Computed values

Formula, Symmetry, Case, Theory, Mean atomic volume [Å3/atom], measured
alpha-Ta2C, P-3m1, at 9 GPa, DFT (LDA), 13, "Ta2C (P-3m1) at ambient pressure: volume 13.77 Å³/atom (293 K, diffraction)"
B1 RbH, -, -, DFT-PBE, 28, volume 27.50 Å³/atom (diffraction)
B₂NP, I-42d, +1% (110) biaxial strain, GFN1-xTB (tight binding), 9, -
CrB-type CaSi, -, +0.8% (001) biaxial strain, PBE+D3, 23, unstrained CaSi (Cmcm): volume 24.22 Å³/atom (diffraction)
hexagonal Na₃P, -, -, PBEsol+D3(BJ), 22, "volume 23.32 Å³/atom (165 K, diffraction)"
rutile MgF₂, P4₂/mnm, at 3 gigapascals, DFT-PBE, 11, MgF2 (P42/mnm) at ambient pressure: volume 10.73 Å³/atom (diffraction)
Nb₂AlC MAX phase, -, at 2 gigapascals, DFT-PBEsol, 14, -
C, Fd-3m, uniaxial strain ε = +1.6% along [001], MEAM (force field), 6, "unstrained C (Fd-3m): volume 5.67 Å³/atom (323 K, diffraction)"
Sc₃PtAu₂, P-3m1, -, DFT (LDA), 18, -
hexagonal LaCl₃, P6₃/m, -, DFT-PBEsol, 26, -
Li2PdO2, Immm, -2.25% uniaxial strain along [010], LAK, 11, unstrained Li2PdO2 (Immm): volume 10.41 Å³/atom (diffraction)
AlB2-type YB₂, -, -, MACE-MPA-0 (machine-learned potential), 12, volume 12.12 Å³/atom (diffraction)
NaNCO, R3m, -, DFT (r2SCAN), 14, volume 13.93 Å³/atom (diffraction)
Cu₄BrCl₃, P-43m, -, DFT-PBEsol, 19, -
antiperovskite ZnCNi₃, -, -, revPBE, 11, -
Ti₂Li, I4/mmm, -, DFT-PBEsol, 18, -
layered LiCoO2, R-3m, at 15 GPa, DFT-PBEsol, 7, LiCoO2 (R-3m) at ambient pressure: volume 8.06 Å³/atom (diffraction)
rock-salt CsF, Fm-3m, -3% biaxial strain in the (001) plane, DFT (r2SCAN), 26, unstrained CsF (Fm-3m): volume 27.11 Å³/atom (diffraction)
SiSn, P6₃mc, -, AM05, 27, -
TaNbC, P3m1, "(1,1) superlattice", AM05, 14, -
AlB2-type VB₂, P6/mmm, at 10 gigapascals, PET-OMAD-S (machine-learned potential), 7, "VB2 (P6/mmm) at ambient pressure: volume 7.93 Å³/atom (295 K, diffraction)"
Cd₂STe, P3m1, -, DFT-PBE, 31, -
YAuPb, F-43m, -, DFT (LDA), 25, volume 25.39 Å³/atom (diffraction)
zinc-blende SiC, -, +0.5% (001) biaxial strain, PET-MAD-S 1.6 (machine-learned potential), 10, unstrained SiC (F-43m): volume 10.35 Å³/atom (diffraction)
RhO2, P42/mnm, -, DFT-PBE, 11, -
TaWMoAl, F-43m, -, EAM (force field), 17, -
Hg₂SeTe, R3m, -, DFT-PBEsol, 32, -
rhombohedral BaTiO₃, -, +1.5% (0001) biaxial strain, DFT (r2SCAN), 13, unstrained BaTiO3 (R3m): volume 12.83 Å³/atom (diffraction)
body-centered cubic V, -, uniaxial strain ε = +1% along [001], MEAM (force field), 14, unstrained V (Im-3m): volume 13.83 Å³/atom (diffraction)
LaRuSi, P4/nmm, -, PET-MAD-S 1.6 (machine-learned potential), 22, volume 20.92 Å³/atom (diffraction)
NaInO₂, R-3m, +3.6% (0001) biaxial strain, AM05, 13, -
InGaSbP₃, P3m1, -, DFT (r2SCAN), 25, -